Calculated properties

DFT-r2SCAN run on TaNb2Mo3(110) slab [Amm2, no. 38], 7.8 Å film finished: surface energy per unit area = 3.02 J m⁻²
HSE12 run on ordered PbSe0.5Te0.5(110) slab [P2/m, no. 10], 7.7 Å film finished: calculated smallest valence-to-conduction band gap at the same k-point = 1.621 eV [expt.: bulk PbSe0.5Te0.5 (alloy, Fm-3m): band gap 0.3 eV (300 K, optical gap)]
DFT-r2SCAN run on TaMn2Ge(110) slab [Fm-3m, no. 225], 10.4 Å film finished: average nearest-neighbour interatomic distance = 2.621 angstrom, film thickness measured between the outermost atomic centers = 8.817 angstrom, separation of the closest pair of atoms = 2.588 angstrom
EAM (force field) run on MgPt2Ni [I4/mmm, no. 139] (remark: doubtful: it relaxed to a cell whose proportions differ from the given one's by over 8%) finished: G_Hill = 44.60 GPa, E_VRH = 123.9 GPa, c11 = 227.3 GPa, c12 = 198.6 GPa, c13 = 159.3 GPa, c33 = 202.2 GPa
DFT-r2SCAN run on Ga3N2As [P63mc, no. 186], neutral missing Ga atom (next to 3 N), 48-atom cell (remark: doubtful) finished: net spin magnetisation per cell = 0.333 μ_B, largest atomic spin magnetic moment = 0.037 μ_B
DFT-HSE06 run on SnMoSe3Te [Pm, no. 6], atomically thin sheet, 2 layers finished: density of electronic states g(E) within roughly 0.2 eV on either side of the Fermi level = 0.203 states/eV per atom
r2SCAN+rVV10 run on TiMnO4 [Cccm, no. 66] finished: largest atomic spin magnetic moment = 2.604 μ_B
SCAN+rVV10 run on Sn2PtS4Se2, neutral Sn vacancy (next to 3 S and 3 Se) in a sheet, 27-atom cell, from the pure elements (remark: doubtful: it includes the strain energy of another functional's geometry) finished: formation energy E_f = 3.21 eV
DFT-r2SCAN run on TiVO4(100) slab [Pmma, no. 51], 7.6 Å film finished: surface energy per unit area = 0.66 J m⁻²
DFT-HSE06 run on Pd5Zn(10-10) slab [P-62m, no. 189], 16.3 Å film finished: calculated energy gap = 0.00 eV
r2SCAN+D3(BJ)-ATM run on SrZn2F6(11-20) slab [P-31m, no. 162], 5.3 Å film finished: E_vac − E_CBM = 2.85 eV
r2SCAN+D3(BJ)-ATM run on SrInN(100) slab [P4/nmm, no. 129], 3.8 Å film finished: E_vac − E_CBM = 1.93 eV
HSE06+D3(BJ) run on ZrBr2I2 [P-1, no. 2], vanadium-for-Zr substitution, 1 in 6 finished: calculated HOMO-LUMO energy gap ΔEHL = 1.500 eV, net spin magnetisation per cell = 1 μ_B, largest atomic spin magnetic moment = 1.221 μ_B
DFT-r2SCAN run on MgZn2Te3(010) slab [Cc, no. 9], 19.8 Å film finished: E_vac − E_CBM = 3.24 eV
r2SCAN+D4 run on LuBiO3 [R3c], (11-20) surface, 8.8 Å film finished: E_vac − E_CBM = 3.21 eV
DFT-PBEsol run on TiPd3(100) slab [I4/mmm, no. 139], 5.8 Å film finished: E_vac − EF = 4.60 eV